r2SCAN+rVV10 predicts that tetragonal ThScBi intermetallic in I4/mmm has a largest atomic moment of 0.56 μB, a magnetisation of 0.00 T, a size of the spin polarisation at Fermi level of 0.00 % and a lead of parallel spins over the best other order of -8 meV per magnetic atom.
r2SCAN predicts that orthorhombic HoNiGe3 (holmium nickel germanide) in Cmmm has a volume of 18 Å³/atom.
HSE06 gives GeAs in C2/m a calculated least direct gap of 1.83 eV and a calculated band gap with spin-orbit coupling of 1.78 eV. In experiments on GeAs (monoclinic layered, C2/m), the band gap is 0.8 eV (single crystal, 77 K, scanning tunnelling spectroscopy).
HSE06 with spin-orbit coupling where it matters, averaged at 300 K, over all directions predicts that monoclinic Be5TeS4 in P2_1 (carriers: holes) has a mean hole mass in HSE06 of 0.92 mₑ.
a learned potential, on slabs that it relaxed and DFT didn't predicts that tetragonal InGaSn2 intermetallic in I-42d (face: (0 0 1)) has a mean surface energy of the equilibrium shape, from slabs that a learned potential relaxed and DFT didn't of 0.55 J/m², a share of the equilibrium shape on its main form of face, from slabs that a learned potential relaxed and DFT didn't of 37 %, a flatness of the equilibrium shape, from slabs that a learned potential relaxed and DFT didn't of 1, an elongation of the equilibrium shape, from slabs that a learned potential relaxed and DFT didn't of 1.06, a sphericity of the equilibrium shape, from slabs that a learned potential relaxed and DFT didn't of 0.96 and a share of the equilibrium shape on {001}, from slabs that a learned potential relaxed and DFT didn't of 5 %.
r2SCAN+rVV10 gives tetragonal CsLiCdSe2 (cesium lithium cadmium selenide) in I-4m2 an energy of formation of -1.3 eV/atom.
HSEsol gives orthorhombic KSrBiMoO6 in Pna2_1 an energy of formation of -2.1 eV/atom.
r2SCAN gives triclinic Ca12CoMn3Zr16O48 in P1 (remark: the magnetic order is undecided) a net moment of 0.1 μB/atom.
r2SCAN gives the (01-18) face of rhombohedral NaHfTi2N4 (sodium hafnium titanium nitride) in R-3m a work function of 2.7 eV.
HSE06 predicts that rhombohedral Sr2AuO2Cl in R-3m has a calculated band gap of 3.9 eV.
r2SCAN+rVV10 gives the (111) face of orthorhombic OsGa2 intermetallic in Fddd a surface energy of 2.0 J/m2.
HSEsol predicts that Al2Si34C35O in Amm2 has an energy of formation of -0.3 eV/atom.
r2SCAN predicts that TiVRe10N6 in R3m has a net moment of 0.0 μB/atom.
r2SCAN+rVV10 predicts that rhombohedral In4Ga3O9(AsO4) in R-3 has a volume of 12 Å³/atom.
HSE06 gives ScNiAs in F-43m a volume of 16 Å³/atom.
r2SCAN gives Zr2BeGe3Se in P4/nmm a shear modulus of 80 GPa and a Young's modulus of 195 GPa.
r2SCAN+rVV10 gives triclinic Ba4Sc7HfZr4SbS23 in P1 a net moment of 0.0 μB/atom.
rev-vdW-DF2 predicts that WBSe3 in R3m has a density of 7.61 g/cm³ and an energy above competing phases of 13 meV/atom.
a learned potential, on slabs that it relaxed and DFT didn't predicts that příbramite (CuSbSe2) in Pnma has a mean surface energy of the equilibrium shape, from slabs that a learned potential relaxed and DFT didn't of 0.43 J/m², a share of the equilibrium shape on its main form of face, from slabs that a learned potential relaxed and DFT didn't of 30 %, a flatness of the equilibrium shape, from slabs that a learned potential relaxed and DFT didn't of 1.18, an elongation of the equilibrium shape, from slabs that a learned potential relaxed and DFT didn't of 1.15 and a sphericity of the equilibrium shape, from slabs that a learned potential relaxed and DFT didn't of 0.92.
HSE06 predicts that orthorhombic Ba3Ge2Se2 in Amm2 has a calculated least direct gap of 1.65 eV.
r2SCAN+U gives orthorhombic Sr7PbCu24O32 (strontium lead copper oxide) in Pmmm a shear modulus of 45 GPa and a Young's modulus of 118 GPa.
r2SCAN gives orthorhombic BaAu2SnSe4 (barium gold tin selenide) in Pban a density of 6.59 g/cm³, an energy above competing phases of 33 meV/atom and a cohesive energy of 3.60 eV/atom.
HSE06 gives BiTaO4 in Pnna a calculated least direct gap of 4.47 eV and a calculated band gap with spin-orbit coupling of 4.16 eV. Experimentally, BiTaO4 (P-1) has a band gap of 2.77 eV (powder, UV-visible diffuse reflectance). Experimentally, BiTaO4 (phase not stated) has a band gap of 2.7 eV.
r2SCAN predicts that triclinic BiNb3O10 (bismuth niobium oxide) in P-1 (element: O, face: (1 0 0)) has an energy of a vacancy of O in a face of -1.77 eV.
r2SCAN+rVV10 predicts that monoclinic LaMgSiO4F in C2/c has a net moment of 0.0 μB/atom.
r2SCAN+rVV10 predicts that Be2AlSbTe2 in P63mc has a volume of 25 Å³/atom.
r2SCAN+rVV10 predicts that CaPbAl4Si4O16 in P-3 has a net moment of 0.0 μB/atom.
r2SCAN predicts that Ac2B15 in R-3m has a shear modulus of 138 GPa and a Young's modulus of 324 GPa.
r2SCAN gives trigonal Pt2Ga2Al intermetallic in P-3m1 a density of 11.44 g/cm³, an energy above competing phases of 29 meV/atom, a cohesive energy of 4.92 eV/atom and a states at Fermi level of 0.18 per eV per atom.
r2SCAN predicts that LaPt12 in I4/mmm has a density of 18.67 g/cm³, a cohesive energy of 5.84 eV/atom and a states at Fermi level of 1.057 per eV per atom.
PBEsol predicts that cubic Sr(NO3)2 in Pa-3 has a calculated band gap of 3.9 eV.
r2SCAN predicts that orthorhombic Ag2PbP2 (silver lead phosphide) in Cmcm (NM calculation) has a volume of 22 Å³/atom.